GGA-PBEsol gives Ni$_2$WSn (space group Fm$\bar{3}$m) (in the Ni$_2$MnSn lattice) a mean nearest-neighbour (NN) spacing of 2.582 angstrom and an average W-site bond length (8 nearest neighbors) of 2.582 angstrom. MACE-MPA-0 (machine-learned potential) gives Zr$_3$WRu$_2$Si$_3$ (space group Amm2) ((100)-plane biaxial strain: +0.5%) an energy difference ΔE with respect to the unstrained lattice of 0.622 meV atom⁻¹ and an average in-plane normal stress (+ tensile, − compressive) of 1.215 GPa. GGA-PBEsol gives CdZnSSe (space group P3m1) a volume per atom of 23.5 Å³ per atom. GGA-PBEsol predicts that perovskite InCrO$_3$ (remark: not the ground state) has a largest single-site spin moment (m$_{max}$) of 2.344 μ_B. As measured, it has an ordered moment of 2.5 μB (for Cr, at 1.5 K, by neutron diffraction, on a polycrystal). GGA-PBEsol predicts that Cd$_2$MgS$_3$ (space group P3m1) ((0001)-plane biaxial strain: +3.6%, cell clamped out of plane) has an electron band mass of 0.15 m0. LDA predicts that HfTaC$_2$ (space group P4/mmm) (remark: doubtful: it includes the strain energy of another functional's geometry) has a formation enthalpy of -0.90 eV per atom. PBEsol+D3(BJ) predicts that rutile GeO$_2$ (space group P4$_2$/mnm) (at 12 GPa) has a calculated minimum direct energy gap of 2.135 eV. Experiment gives GeO2 (rutile, P42/mnm) at ambient pressure an optical gap of 5.35 eV (direct-allowed transition). rVV10 predicts that GeBi$_4$Te$_7$ (space group P$\bar{3}$m1) (-1.5% [1$\bar{1}$00] uniaxial strain) has an energy difference ΔE with respect to the unstrained lattice of 1.174 meV atom⁻¹ and a stress along the uniaxial loading direction (positive for tension) of -0.724 GPa. BLYP predicts that BaSrMoWO8 (space group I-4) has a formation enthalpy of -2.82 eV per atom. LDA gives H$_4$FeNiO$_4$ (space group P2/m) a largest single-site spin moment (m$_{max}$) of 3.633 μ_B. CHGNet 0.3.0+D3(BJ) (machine-learned potential) predicts that BiTaTe$_4$ (space group Pmn2$_1$) ((001)-plane biaxial strain: -0.8%) has an energy difference ΔE with respect to the unstrained lattice of 0.151 meV atom⁻¹ and an average in-plane normal stress (+ tensile, − compressive) of -0.152 GPa. GGA-PBE predicts that Cu3BiS3 (space group P212121) (-1.2% biaxial strain in the (100) plane) has a reciprocal of the direction-averaged inverse hole effective mass of 0.704 m0, an energy difference ΔE with respect to the unstrained lattice of 1.111 meV atom⁻¹ and an average in-plane normal stress (+ tensile, − compressive) of -0.633 GPa. GGA-PBE gives Hf$_2$Zr$_3$MoN$_6$ (space group Cm) ((100)-plane biaxial strain: -2.25%) a density of states N(E) averaged over approximately E$_F$ ± 0.4 eV of 0.355 states/eV per atom, an energy difference ΔE with respect to the unstrained lattice of 18.59 meV atom⁻¹ and an average in-plane normal stress (+ tensile, − compressive) of -11.65 GPa. MACE-MPA-0 (machine-learned potential) gives Sr$_2$TiSnO$_6$ (space group P4/mmm) a bulk modulus B of 155 GPa. HSE06@PBE predicts that an isolated sheet of MoS$_2$ (in the MoSe$_2$ lattice) (remark: doubtful: the step to a band edge, which was taken from another method's bands, may not hold here) has an electron affinity (EA) of 4.35 eV. r²SCAN predicts that VFeC (space group P3m1) (at 8 GPa) has a net magnetization of 0.67 μ_B/atom. GGA-PBEsol gives an isolated sheet of Ga$_3$P$_3$H$_2$ an electron band mass of 0.13 m0. PBE+U gives Gd$_6$Co$_6$AsP$_{16}$ (space group I$\bar{4}$3m) a formation enthalpy of -0.79 eV per atom. GGA-PBE predicts that an isolated sheet of BN (uniaxial strain ε$_{xx}$ = -2.4%, x ∥ shortest lattice vector) (remark: without LO-TO splitting) has a highest phonon wavenumber at q = 0 (without LO–TO splitting) of 1412 cm^-1. LDA predicts that SrPbTi$_2$O$_6$ (space group Pmm2) (remark: doubtful) has an electron band mass of 0.68 m0. HSE06 gives LaScO$_3$ (space group P3m1) a calculated minimum direct energy gap of 5.441 eV. In experiments on LaScO3 (Pnma), the band gap is 6.0 eV (onset of optical conductivity). GGA-PBEsol predicts that In$_3$PAsSb (space group P3m1) has a volumetric mass density of 5.402 g/cm³, a mean nearest-neighbour (NN) spacing of 2.626 angstrom, an a of 4.355 angstrom, a c lattice constant of 10.71 angstrom and an average In-site bond length (4 nearest neighbors) of 2.673 angstrom. PW91 gives AgAl (space group R-3m) (+1.6% uniaxial strain along [0001]) a density of states N(E) averaged over approximately E$_F$ ± 0.2 eV of 0.333 states/eV per atom and a mean Fermi speed of 10.22 10⁵ m/s. r²SCAN gives YAlO$_3$ (space group R$\bar{3}$c) (remark: doubtful: it includes the strain energy of another functional's geometry) a formation enthalpy of -3.60 eV per atom. Measurements on YAlO3 (perovskite, Pnma) find a formation enthalpy of -1813.4 kJ/mol (298 K). GGA-PBEsol gives Ni$_3$Cu$_4$ (space group I4/mmm) (at 8 GPa) a net magnetization of 0.10 μ_B/atom. LDA predicts that TeMoO$_6$ (space group P4/mmm) (at 2.5 GPa) has a density of states N(E) averaged over approximately E$_F$ ± 0.2 eV of 0.140 states/eV per atom. r²SCAN gives A15 V$_3$Sn (space group Pm$\bar{3}$n) a volumetric mass density of 7.482 g/cm³, a mean nearest-neighbour (NN) spacing of 2.543 angstrom, an a of 4.940 angstrom and an average V-site bond length (14 nearest neighbors) of 2.870 angstrom. In the lab, V3Sn (Pm-3n) shows a = 4.94 Å (powder). PET-OMAD-S (machine-learned potential) gives InI (space group F$\bar{4}$3m) a formation enthalpy of -0.34 eV per atom. When InI (Cmcm) is measured, the formation enthalpy is -27.8 kcal/mol (298 K). GGA-PBEsol predicts that Pb$_3$CdS$_4$ (space group R$\bar{3}$m) has a volumetric mass density of 7.427 g/cm³, a mean nearest-neighbour (NN) spacing of 2.864 angstrom, an a of 4.088 angstrom, a c lattice constant of 39.97 angstrom and an average Cd-site bond length (6 nearest neighbors) of 2.754 angstrom. PBE+D3(BJ) predicts that 1T-SnSe$_2$ ((0001)-plane biaxial strain: -1.5%) has a volume per atom of 25.2 Å³ per atom. In experiments on unstrained SnSe2 (P-3m1), the volume is 25.73 Å³/atom (diffraction). r²SCAN gives GeSi$_2$O$_6$ (space group C222) a calculated band gap of 5.35 eV. GGA-PBEsol predicts that TiAg (space group P4/nmm) has a frequency of the lowest Γ-point optical mode (negative values denote imaginary frequencies) of 142.9 cm^-1.